DFT results

C$_6$H$_3$I$_2$NSe$_3$ in P$\bar{1}$, +3% uniaxial strain along [010], other dimensions held | HSE06+D3 (remark: doubtful: the step to a band edge, which was taken from another method's bands, may not hold here) | calculated band gap: 0.97 eV
Ge$_3$Y in I4/mmm | AM05 | calculated band gap: 0.00 eV
CaN$_6$ in Fddd | B3PW91 | calculated band gap: 5.12 eV
demicheleite-(Br) (bismuth sulfobromide), +1.2% biaxial strain in the (010) plane | HSE06@PBE | calculated band gap: 2.69 eV [lab value: unstrained BiSBr (Pnma): band gap = 1.95 eV (experimental value quoted from Springer Materials)]
In$_2$Ir in Fddd | HSE06 | calculated band gap: 0.00 eV
YCoF6 in R-3 | GGA-PBEsol | calculated band gap: 0.00 eV
orthorhombic Zn$_2$KF$_5$ in Immm | r²SCAN | calculated band gap: 4.80 eV
Ge$_2$Si$_2$Sn in Imm2, +4.5% uniaxial strain along [100] | MS0 (remark: doubtful: so small a gap may close between the k-points) | calculated band gap: 0.09 eV
AuCu$_3$Sr$_4$ in Pmm2 | r²SCAN | calculated band gap: 0.00 eV
NPbScTi in P6$_3$mc | HSE06 | calculated band gap: 0.00 eV
GaBP2 in P3m1, -0.8% biaxial strain in the (11-20) plane | GW (G0W0@r2SCAN) | calculated band gap: 0.81 eV
C$_6$F$_4$I$_2$ in P2$_1$/c | vdW-DF3-opt2 | calculated band gap: 2.74 eV
Ir$_3$Te$_2$ in R32, on the lattice of Pt3Te2 | SCAN | calculated band gap: 0.00 eV
CoCr$_3$ in Pm$\bar{3}$n, on the lattice of Cr3Pd | GGA-PBEsol | calculated band gap: 0.00 eV
Co$_3$Cu$_6$TiZr$_2$ in Fmmm | optB86b-vdW | calculated band gap: 0.00 eV
Al$_6$GaN$_8$Sc in P3m1, +3.6% uniaxial strain along [0001], other dimensions held | DD-RSH-CAM | calculated band gap: 4.43 eV